Computed values

## AgAlRuTi (space group I-4m2, tetragonal)
revTPSS results
DOS within ~0.2 eV of E_F: 0.660 states/eV per atom
average Fermi velocity: 3.455 10⁵ m/s

## 2H-CSi (space group P6_3mc, hexagonal), (10-10) biaxial strain, ε = -0.5%
PBEsol on HSE06 bands + SOC results
one-third of the trace of the electron mobility tensor at 300 K: 1589 cm² V⁻¹ s⁻¹
electron mobility (strain-plane average, 300 K): 1719 cm² V⁻¹ s⁻¹
out-of-plane component of the electron mobility μ_n under in-plane strain (300 K): 1330 cm² V⁻¹ s⁻¹
μ_h (300 K, directional average): 195.1 cm² V⁻¹ s⁻¹
hole mobility at 300 K averaged over directions in the strained plane: 237.3 cm² V⁻¹ s⁻¹
μ_h (300 K, perpendicular to the strained plane): 110.6 cm² V⁻¹ s⁻¹
experiment: unstrained CSi (4H): electron mobility 1000 cm²/(V s) (bulk mobility, upper value); unstrained CSi (4H, P63mc): hole mobility 115 cm²/(V s) (298 K)

## HfVCSi (space group P4/mmm)
r2SCAN results
remark: without LO-TO splitting
highest optical phonon frequency at Γ: 534 cm-1

## tetragonal perovskite O3PbTi
PBEsol results
remark: doubtful
average electron effective mass: 0.84 m_0

## rocksalt AsSc
r2SCAN results
DOS within ~0.2 eV of E_F: 0.108 states/eV per atom
orientationally averaged unscreened plasma frequency: 2.591 eV
ρ × λ (directional average): 52.58 10⁻¹⁶ Ω m²

## N3VZr2 (space group P-3m1, trigonal)
MACE-MPA-0 (machine-learned potential) results
mean atomic volume: 11.1 A^3/atom

## zincblende CdTe, (110) plane strained biaxially by -1.5%, remaining dimensions unchanged
r2SCAN+D4 results
calculated lowest direct band-gap energy E_dir: 1.260 eV
experiment: unstrained CdTe (β, F-43m): band gap 1.44 eV (300 K)

## 4H hexagonal Ag, P63/mmc starting geometry
r2SCAN results
mean atomic volume: 17.3 A^3/atom
experiment: volume 18.04 Å³/atom (diffraction)